Simulation summary

Crystal & Symmetry & Case & Theory & Remark & Result & experimental value \\
\hline
Ba1 Cs2 Fe12 O20 & No. 202 & - & r2SCAN+U & - & ΔH_f -1.72 eV atom⁻¹ & - \\
Mn2FeSe3 & P4/nmm & double counting: fixed, bands: pbesol, kelvin: 600 & PBEsol+DMFT at 600 K with a fixed double counting, paramagnetic & - & gap in the paramagnetic DMFT spectral function 0.0 eV; largest long-lived local moment along one axis in paramagnetic DMFT 4.45 μB; maximum DMFT instantaneous local moment √⟨m_z²⟩ 4.50 μB & - \\
La4CuP4O & C2/m & - & r2SCAN+rVV10 & - & magnetic moment 0.00 Bohr magnetons per atom & - \\
wurtzite LiBr & - & - & DFT-r2SCAN & - & relative energy of the rock-salt structure 7 meV atom⁻¹ & - \\
K2 Po4 Rb2 Zr1 & No. 195 & - & DFT-r2SCAN & - & magnetic moment 0.00 Bohr magnetons per atom & - \\
F6 Mg1 Mn1 & No. 148 & - & DFT-r2SCAN & - & volumetric mass density 3.42 g/cm^3; energy above the lowest-energy combination of other phases -81 meV atom⁻¹; energy of cohesion 4.40 eV atom⁻¹ & density = 3.39 g/cm³ (LiSbF6 type, X-ray density) \\
Al2 Mg1 Ni1 O6 & No. 148 & - & DFT-r2SCAN & - & volumetric mass density 4.38 g/cm^3; energy above the lowest-energy combination of other phases 93 meV atom⁻¹; energy of cohesion 5.51 eV atom⁻¹ & - \\
Co18 H24 Lu13 & No. 123 & - & DFT-r2SCAN & the magnetic order is undecided & magnetic moment 0.58 Bohr magnetons per atom & - \\
Ni8 Sc3 Zn5 & No. 221 & - & DFT-r2SCAN & - & volumetric mass density 7.48 g/cm^3; energy of cohesion 3.90 eV atom⁻¹; Fermi-level density of states 0.615 per eV per atom & - \\
BiVO4 & C2/c & - & DFT-r2SCAN & - & elastic shear modulus 34 GPa; modulus of elasticity 89 GPa & - \\
TaIrSi & Pnma & - & DFT-r2SCAN & - & cell volume per atom 14.7 Å³/atom & volume = 14.64 Å³/atom (diffraction) \\
Ca3PaHf3TaO14 & R-3m & - & DFT-r2SCAN & - & magnetic moment 0.00 Bohr magnetons per atom & - \\